L12 Al3Ti in Pm-3m, silver atom occupying a titanium lattice site, site fraction 1/8 by DFT-r2SCAN -> lattice constant a 3.968 Å, mean distance from the doped site to its 12 nearest neighbours 2.824 Å, change in volume per atom 0.920 %
Sn3Au2Pt in R-3c, germanium atom occupying a tin lattice site, site fraction 1/12 by DFT-r2SCAN -> lattice constant a 7.295 Å, lattice constant c 16.89 Å, mean distance from the doped site to its 6 nearest neighbours 2.719 Å, change in volume per atom -1.140 %
K2Mg2AsBi in P4mm, calcium atom occupying a magnesium lattice site, site fraction 1/8 by DFT-r2SCAN -> lattice constant a 4.789 Å, lattice constant c 8.102 Å, mean distance from the doped site to its 4 nearest neighbours 2.971 Å, change in volume per atom 2.759 %
SnMnNa2O4 in P2/m, iron atom occupying a manganese lattice site, site fraction 1/4 by DFT-PBEsol -> lattice constant a 5.530 Å, lattice constant b 3.166 Å, lattice constant c 5.717 Å, mean distance from the doped site to its 6 nearest neighbours 2.148 Å, change in volume per atom -0.485 %
FeNa2Se2 in Ibam, copper atom occupying an iron lattice site, site fraction 1/6 by DFT-HSE06 (remark: not the ground state) -> lattice constant a 6.710 Å, lattice constant b 11.91 Å, lattice constant c 5.894 Å, mean distance from the doped site to its 4 nearest neighbours 2.518 Å, change in volume per atom 1.028 %
WSeS in P-6m2, phosphorus atom occupying a sulfur lattice site, site fraction 1/8 by r2SCAN+rVV10 -> lattice constant a 3.251 Å, lattice constant c 12.63 Å, mean distance from the doped site to its 3 nearest neighbours 2.426 Å, change in volume per atom -0.633 %
SnZrHf2O8 in P-42m by DFT-r2SCAN (remark: doubtful: two programs disagree under PBEsol) -> lattice constant a 5.086 Å
MnBi2ZnO6 in R3, mercury atom occupying a zinc lattice site, site fraction 1/4 by DFT-HSE06 -> lattice constant a 5.603 Å, lattice constant c 13.84 Å, mean distance from the doped site to its 6 nearest neighbours 2.320 Å, change in volume per atom 3.356 %
Sr2Pd4GeAs3 in C222, Ba substituting for Sr, 1 in 6 by DFT-r2SCAN -> lattice constant a 6.262 Å, lattice constant b 6.271 Å, lattice constant c 10.22 Å, mean distance from the doped site to its 16 nearest neighbours 3.409 Å, change in volume per atom 1.015 %
LaAu in Pnma by DFT-r2SCAN -> lattice constant a 7.623 Å, lattice constant b 4.868 Å, lattice constant c 5.938 Å, density 10.12 g/cm³, mean distance to the nearest neighbour 3.120 Å, mean distance from Au to its 9 nearest neighbours 3.176 Å [experiment: a = 7.605 Å (single crystal, 295 K, single-crystal X-ray diffraction, on the paper's own axes)]
L12 AlPt3, lithium atom occupying a platinum lattice site, site fraction 1/24 by DFT-r2SCAN -> lattice constant a 3.881 Å, mean distance from the doped site to its 12 nearest neighbours 2.706 Å, change in volume per atom -0.628 %
Zr2N2Te in P-3m1, hafnium atom occupying a zirconium lattice site, site fraction 1/12 by DFT-r2SCAN -> lattice constant a 3.694 Å, lattice constant c 7.087 Å, mean distance from the doped site to its 4 nearest neighbours 2.144 Å, change in volume per atom -0.210 %
InGaAl2N4 in I-4 by DFT-r2SCAN -> lattice constant a 4.570 Å, lattice constant c 9.038 Å
HgCs2I4 in P21 by DFT-r2SCAN -> lattice constant a 7.997 Å, lattice constant b 8.496 Å, lattice constant c 11.10 Å
Y4MgTe5 in I4/m by DFT-r2SCAN -> lattice constant a 9.720 Å, lattice constant c 6.100 Å, density 5.866 g/cm³, mean distance to the nearest neighbour 2.986 Å, shortest distance between two atoms 2.912 Å
PtNaCsAs2 in Cmcm by DFT-HSE06 -> lattice constant a 6.935 Å, lattice constant b 12.71 Å, lattice constant c 6.336 Å, density 5.954 g/cm³, mean distance to the nearest neighbour 2.784 Å, shortest distance between two atoms 2.411 Å
MgScAu2Si2 in Amm2, Ge substituting for Si, 1 in 8 by DFT-r2SCAN -> lattice constant a 6.916 Å, lattice constant b 4.199 Å, lattice constant c 7.271 Å, mean distance from the doped site to its 7 nearest neighbours 2.687 Å, change in volume per atom 0.668 %
Hf2Zr2S7Te in Pm by r2SCAN+D3(BJ) -> lattice constant a 6.386 Å, lattice constant b 3.679 Å, lattice constant c 12.16 Å
FeSi2 in Cmce, beryllium atom occupying a silicon lattice site (site 1 of 2), 6.25% Be doping by DFT-r2SCAN -> lattice constant a 9.746 Å, lattice constant b 7.707 Å, lattice constant c 7.766 Å, mean distance from the doped site to its 9 nearest neighbours 2.397 Å, change in volume per atom -0.509 %
Zn2Mg in C2/c by DFT-r2SCAN -> lattice constant a 8.476 Å, lattice constant b 4.743 Å, lattice constant c 5.761 Å, density 5.282 g/cm³, mean distance to the nearest neighbour 2.720 Å, β of the conventional cell 122.6 ° [experiment: Zn2Mg (η', distorted Ni2In (B8_2) type, P21/m): density 4.34 g/cm³ (density from lattice constants, precipitate in Al-Zn-Mg alloy, electron diffraction)]
GaNi2La2 in Cmmm by DFT-r2SCAN -> lattice constant a 3.949 Å, lattice constant b 13.93 Å, lattice constant c 3.910 Å
Ba2TiSe4 in I4/mmm by DFT-r2SCAN -> lattice constant a 4.977 Å, lattice constant c 16.44 Å, density 5.207 g/cm³, mean distance to the nearest neighbour 2.746 Å, shortest distance between two atoms 2.489 Å
rock-salt CaTe in Fm-3m by DFT-HSE06 -> lattice constant a 6.381 Å, density 4.287 g/cm³, mean distance to the nearest neighbour 3.191 Å, mean distance from Te to its 6 nearest neighbours 3.191 Å [experiment: a = 6.345 Å (rocksalt), density 4.33 g/cm³ (B1)]
ordered In0.375Ga0.625Sb in Pmm2, arsenic atom occupying an antimony lattice site (site 2 of 6), site fraction 1/16 by DFT-r2SCAN -> lattice constant a 4.450 Å, lattice constant b 8.914 Å, lattice constant c 12.41 Å, mean distance from the doped site to its 4 nearest neighbours 2.584 Å, change in volume per atom -1.412 %
AlGa5N6 in Pmm2 by DFT-r2SCAN -> lattice constant a 3.165 Å, lattice constant b 9.502 Å, lattice constant c 4.475 Å
ZrTeSe4 in P2/m by HSE06+D3 -> lattice constant a 6.261 Å, lattice constant b 3.842 Å, lattice constant c 6.777 Å, density 5.447 g/cm³, mean distance to the nearest neighbour 2.705 Å, β of the conventional cell 90.53 °
Sc3N2 in P-3m1 by DFT-r2SCAN -> lattice constant a 3.211 Å, lattice constant c 7.920 Å
GaCu3Sc2 in R-3m, lithium atom occupying a gallium lattice site, site fraction 1/4 by DFT-r2SCAN -> lattice constant a 5.084 Å, lattice constant c 12.29 Å, mean distance from the doped site to its 6 nearest neighbours 2.505 Å, change in volume per atom 0.149 %
MgLaAu4Zn2 in R-3m, Mn substituting for Mg, 1 in 4 by DFT-r2SCAN -> lattice constant a 4.469 Å, lattice constant c 27.01 Å, mean distance from the doped site to its 8 nearest neighbours 2.739 Å, change in volume per atom -0.292 %
BiAgCs2Br6 double perovskite by DFT-r2SCAN -> lattice constant a 11.34 Å, density 4.838 g/cm³, mean distance to the nearest neighbour 3.056 Å, mean distance from Br to its 2 nearest neighbours 2.835 Å [experiment: a = 11.29 Å (293 K, powder X-ray diffraction)]
Zn2SnMgO4 in Cm by DFT-PBEsol -> lattice constant a 12.00 Å, lattice constant b 3.352 Å, lattice constant c 5.597 Å
AuPd6Ba2B in R-3m, cobalt atom occupying a palladium lattice site, site fraction 1/24 by DFT-r2SCAN -> lattice constant a 5.878 Å, lattice constant c 19.99 Å, mean distance from the doped site to its nearest neighbour 2.083 Å, change in volume per atom -0.338 %